Computed values

When a CaGeO3(001) slab (C2/c, No. 15) (5.4 Å film) is calculated with MS0, the calculated E_gap is 3.63 eV.
When the (100) surface of Co2Pt4Ni3 (C2/m) (12.2 Å film) is calculated with HSE06, the calculated E_gap is 0.00 eV.
In experiments on Bi2Te3 (R-3m), the band gap is 0.1 eV (film, 2 layers, Scanning tunnelling spectroscopy). We ran HSE06 on a sheet of rhombohedral Bi2Te3 (R-3m) (3 layers) and found that its calculated E_gap is 0.93 eV.
We ran HISS on avogadrite (BF4K) (Pnma, No. 62) and found that its calculated E_gap is 11.53 eV.
When IrPtSi2Zr2 (Pmn21, No. 31) is calculated with HSE06, the calculated E_gap is 0.00 eV.
We ran MGGAC on Ag2S3Sb (Imm2, No. 44) (remark: doubtful: the cell's symmetry or starting geometry may have kept it from a lower structure) and found that its calculated E_gap is 0.00 eV.
We ran HSE06 on a C5Hf3NbV(010) slab (Imm2, No. 44) (4.5 Å film) and found that its calculated E_gap is 0.00 eV.
We ran PBEsol on a (100)-oriented film of AlY2Zn2 (about 10 Å thick (on the ordered crystal's own axes), with Sc for the outermost Y) and found that its calculated E_gap is 0.00 eV.
When a CuFe2Ni3(110) slab (P4/mmm, No. 123) (5.3 Å film) is calculated with N12, the calculated E_gap is 0.00 eV.
In the lab, CdO (Fm-3m) shows an optical gap of 2.1 eV (mostly optical values, may exceed electronic gap). We ran HSE06 on CdO (Fm-3m, No. 225) (remark: doubtful) and found that its calculated E_gap is 0.90 eV.
We ran HSE06 on an O4WY(010) slab (Cmmm, No. 65) (3.4 Å film) and found that its calculated E_gap is 0.00 eV.
When a CoNiSi3Ta(11-20) slab (R3m, No. 160) (7.7 Å film) is calculated with r2SCAN, the calculated E_gap is 0.00 eV.
When CoNiRu (Pmm2, No. 25) is calculated with r2SCAN, the calculated E_gap is 0.00 eV.
When RbCsAu4AsP (F222) is calculated with HSE06, the calculated E_gap is 1.71 eV.
We ran r2SCAN on a (11-20)-oriented film of AcNaTe2 (about 9 Å thick ({110} on the underlying cubic axes)) and found that its calculated E_gap is 2.03 eV.
We ran PBEsol on the (010) surface of Li2S (Pnma) (9.4 Å film) and found that its calculated E_gap is 3.12 eV.
We ran HSE12 on a (110)-oriented film of FeGaV (about 10 Å thick) and found that its calculated E_gap is 0.00 eV.
We ran LDA on K2InCl3 (Immm) and found that its calculated E_gap is 2.81 eV.
We ran HSEsol on a CdCsLiO2(010) slab (P-1, No. 2) (22.5 Å film) and found that its calculated E_gap is 2.63 eV.
We ran r2SCAN+D3(BJ) on a two-dimensional crystal of As2STe2 (R-3m, No. 166) (2 layers) and found that its calculated E_gap is 0.97 eV.
We ran r2SCAN+rVV10 on BaO6RuTe (P312, No. 149) and found that its calculated E_gap is 0.59 eV.
When the (10-11) surface of RhPt2Ga2 (P-3m1) (8.8 Å film) is calculated with HSE06, the calculated E_gap is 0.00 eV.
We ran LDA on the (110) surface of CaY2Se4 (Imma) (5.8 Å film) and found that its calculated E_gap is 1.96 eV.
When BaSr7Pb2Te10 (Amm2) is calculated with HSE06, the calculated E_gap is 1.94 eV.
When a Ba4Ca3Sr2(010) slab (C2/m, No. 12) (7.0 Å film) is calculated with HSE06, the calculated E_gap is 0.00 eV.
We ran PBEsol+D3(BJ) on a Ca2MgSe3(100) slab (Immm, No. 71) (6.1 Å film) and found that its calculated E_gap is 0.41 eV.
We ran r2SCAN on Br4CaK2 (C2/m, No. 12) and found that its calculated E_gap is 4.98 eV.
We ran HSE06 on a (110)-oriented film of In2MgSr3 (about 9 Å thick, with Cd for the outermost In) and found that its calculated E_gap is 0.00 eV.
We ran HSE06 on a (001) film of IrBiO4 (about 7 Å thick (on the ordered crystal's own axes), with P for the outermost Bi) and found that its calculated E_gap is 0.61 eV.
When a (10-10)-oriented film of PdSe2Zr6 (about 13 Å thick (on the ordered crystal's own axes)) is calculated with MS-B86bl, the calculated E_gap is 0.00 eV.
When the (010) surface of La6Co2N (C2/m) (5.7 Å film) is calculated with WC, the calculated E_gap is 0.00 eV.
When a tetragonal scheelite BiO4V(101) slab (9.3 Å film) is calculated with PBEsol, the calculated E_gap is 2.48 eV.